Computed values

DFT-HSE06 gives chalcopyrite-type LiPN2 a theoretical least direct gap of 6.05 eV, a density of 2.96 g/cm³ and an energy above competing phases of -210 meV/atom.

In experiments on GaAl2N3 (alloy, P63mc), the band gap is 4.87 eV (film, optical transmittance and reflectance). DFT-HSE06 predicts that GaAl2N3 [Cm] has a theoretical least direct gap of 4.68 eV and a theoretical band gap with spin-orbit coupling of 4.68 eV.

r2SCANh predicts that SrBa3O4 [Pm-3m, no. 221] has a theoretical least direct gap of 3.25 eV, a theoretical band gap with spin-orbit coupling of 3.15 eV, a density of 5.77 g/cm³ and an energy above competing phases of 36 meV/atom.

DFT-HSE06 gives AlSiO3 [P-31m, no. 162] a theoretical least direct gap of 5.49 eV.

DFT-HSE06 predicts that Hg2CuBSe4 [I-4, no. 82] has a theoretical least direct gap of 0.76 eV, a theoretical band gap with spin-orbit coupling of 0.67 eV, a density of 7.30 g/cm³ and an energy above competing phases of 25 meV/atom.

DFT-HSE06 gives MgUF6 [Fm-3m] a theoretical least direct gap of 3.61 eV.

HSE06+D3 gives ilmenite-type potassium metaantimonate a theoretical least direct gap of 5.13 eV, a theoretical band gap with spin-orbit coupling of 4.91 eV, a density of 4.66 g/cm³ and an energy above competing phases of 6 meV/atom.

DFT-HSE06 predicts that SnZn2SiN4 [Pmn2_1, no. 31] has a theoretical least direct gap of 2.56 eV.

DFT-HSE06 predicts that Ga2GeSe [P-4m2, no. 115] has a theoretical least direct gap of 0.87 eV.

DFT-HSE06 gives ZnAg3F6 [P2_1/c, no. 14] a theoretical least direct gap of 1.65 eV.

DFT-HSE06 gives BeCd3S4 [I-42m, no. 121] a theoretical least direct gap of 2.70 eV, a theoretical band gap with spin-orbit coupling of 2.67 eV, a density of 4.46 g/cm³ and an energy above competing phases of 38 meV/atom.

DFT-HSE06 predicts that NbAgK2S4 [Fddd, no. 70] has a theoretical least direct gap of 3.07 eV.

Measurements on MgSb2O6 (P42/mnm) find an optical gap of 4.05 eV (the middle of three measurements from 3.86 to 4.3 eV, at an unstated temperature). Measurements on MgSb2O6 (bystromite, P42/mnm) find a density of 5.7 g/cm³. DFT-HSE06 predicts that magnesium antimonate [P-31m, no. 162] has a theoretical least direct gap of 4.47 eV, a density of 5.75 g/cm³ and an energy above competing phases of 66 meV/atom.

DFT-HSE06 predicts that Li2NaAsO4 [Pmn2_1, no. 31] has a theoretical least direct gap of 6.29 eV, a density of 3.17 g/cm³ and an energy above competing phases of -5 meV/atom.

DFT-HSE06 gives Tl3SiTe3 [P-1, no. 2] a theoretical least direct gap of 1.63 eV and a theoretical band gap with spin-orbit coupling of 1.34 eV.

DFT-HSE06 predicts that strontium digermanide [Pnma, no. 62] has a theoretical least direct gap of 1.04 eV.

r2SCAN+U gives pyrochlore Mn2Y2O7 a theoretical least direct gap of 1.79 eV and a theoretical band gap with spin-orbit coupling of 1.69 eV.

When FeBaF4 (Cmc21) is measured, the density is 4.74 g/cm³. DFT-HSE06 predicts that FeBaF4 [Cmc2_1, no. 36] has a theoretical least direct gap of 3.92 eV, a theoretical band gap with spin-orbit coupling of 3.91 eV, a density of 4.79 g/cm³ and an energy above competing phases of 1 meV/atom.

Measurements on ZnSiP2 (I-42d) find a smallest direct gap of 3.03 eV (80 K, thermoreflection). DFT-r2SCAN gives chalcopyrite-type zinc silicon phosphide a theoretical least direct gap of 1.56 eV.

DFT-HSE06 predicts that In2C3N6 [R-3c, no. 167] has a theoretical least direct gap of 3.37 eV and a theoretical band gap with spin-orbit coupling of 3.37 eV.

DFT-HSE06 gives rocksalt-derived NbMg2N3 [C2/m, no. 12] a theoretical least direct gap of 2.23 eV, a density of 4.92 g/cm³ and an energy above competing phases of 18 meV/atom.

DFT-HSE06 gives Al4PbBaO8 [Pm, no. 6] a theoretical least direct gap of 5.85 eV, a theoretical band gap with spin-orbit coupling of 5.19 eV, a density of 4.70 g/cm³ and an energy above competing phases of 3 meV/atom.

DFT-HSE06 gives Cu2CdSiTeS3 [Cm] a theoretical least direct gap of 1.80 eV.

DFT-HSE06 gives AlGaAg2Te4 [I-4, no. 82] a theoretical least direct gap of 1.59 eV and a theoretical band gap with spin-orbit coupling of 1.37 eV.

r2SCAN+U predicts that CoCu2SiO5 [P2_1, no. 4] has a theoretical least direct gap of 1.52 eV.

r2SCAN+rVV10 predicts that NaGeN [P63mc] has a theoretical least direct gap of 2.51 eV.

r2SCAN+U predicts that PbCr2SeO8 [Cmmm] has a theoretical least direct gap of 1.05 eV and a theoretical band gap with spin-orbit coupling of 0.91 eV.

HSEsol predicts that Al2SbAs [I-42d, no. 122] has a theoretical least direct gap of 1.74 eV, a theoretical band gap with spin-orbit coupling of 1.59 eV, a density of 4.09 g/cm³ and an energy above competing phases of 17 meV/atom.

DFT-HSE06 predicts that CsNaS [P4/nmm] has a theoretical least direct gap of 3.73 eV.

As measured, GaNaK2As2 (Ibam) has a density of 3.25 g/cm³ (X-ray density). r2SCANh gives GaNaK2As2 [Ibam, no. 72] a theoretical least direct gap of 1.84 eV, a theoretical band gap with spin-orbit coupling of 1.79 eV, a density of 3.26 g/cm³ and an energy above competing phases of -49 meV/atom.

r2SCAN+U+rVV10 predicts that VGaSe2O8 [P2_1/c, no. 14] has a theoretical least direct gap of 3.54 eV.

HSEsol gives Ga2GeS [I-42d, no. 122] a theoretical least direct gap of 1.61 eV, a density of 4.69 g/cm³ and an energy above competing phases of 20 meV/atom.